Calculated properties

fluorite-type PtSn2 [Fm-3m, no. 225] by rSCAN → atomic volume 23 Å3/atom; vs measured: volume = 22.25 Å³/atom (diffraction)
HfMoO5 [C2] by r²SCAN (remark: doubtful: it includes the strain energy of another functional's geometry) → formation energy -2.8 eV atom⁻¹
Ga3PAsSb [P3m1, no. 156] by PET-OMat-S (machine-learned potential) → atomic volume 25 Å3/atom
ScInO3 [R32] by mBJ → average electron effective mass 0.49 m_0
TaSTe, free-standing 2D crystal, isotropic in-plane strain of +2% by GGA-PBE → minimum optical phonon frequency ω_min at the Γ point (imaginary modes negative) 107.5 cm⁻¹
GaAs [F-43m], on the lattice of GaP by HSE → theoretical minimum direct band gap 1.855 eV; vs measured: unstrained GaAs (sphalerite, F-43m): band gap = 1.43 eV (at Γ)
In6O [R-3m] by GGA-PBEsol → density of states within about 0.4 eV of the Fermi energy 0.396 states/eV per atom
ordered Cd0.5Hg0.5O [P4/mmm, no. 123], +1.5% isotropic strain within the (001) plane by PET-OMat-S (machine-learned potential) → strain energy per atom 1.903 meV atom⁻¹, average in-plane stress (σxx + σyy)/2 (tensile > 0) 1.382 GPa
Zr2N2O [P21/m, no. 11], -1.5% isotropic strain within the (001) plane by PET-MAD-S 1.6 (machine-learned potential) → atomic volume 13 Å3/atom
RuIr [R-3m] by MACE-MPA-0 (machine-learned potential) → formation energy 0.0 eV atom⁻¹
GaAlPSb [Pmm2] by GGA-PBE → formation energy -0.3 eV atom⁻¹
ordered Hf0.2Zr0.8O2 [I4/m, no. 87] by r²SCAN → theoretical minimum direct band gap 4.185 eV
beta-quartz silica by PBE+D3(BJ) → average electron effective mass 0.52 m_0; vs measured: SiO2 (amorphous): electron mass = 0.5 m_e (film, tunnelling effective mass, thermally grown thin oxide, Fowler-Nordheim tunnelling)
YMg2 [P6/mmm, no. 191] by PET-MAD-S 1.6 (machine-learned potential) (remark: without LO-TO splitting) → top zone-centre optical mode 246 cm⁻¹
Pb3HfZr2O9 [Cmmm, no. 65] by DFT-LDA → formation energy -2.8 eV atom⁻¹
ordered RbCl0.8I0.2 [P4/mmm, no. 123] by GGA-PBE (remark: without LO-TO splitting) → top zone-centre optical mode 155 cm⁻¹